[HSE06@PBE] 3R-molybdenum diselenide (R3m), 2D sheet, N = 2 layers: calculated electronic band gap = 1.60 eV [experiment: MoSe2 (R3m): optical gap = 1.54 eV (nanostructure, 1 layer, photoluminescence)]
[PBE] CGeSn14 (F-43m): B0 = 40 GPa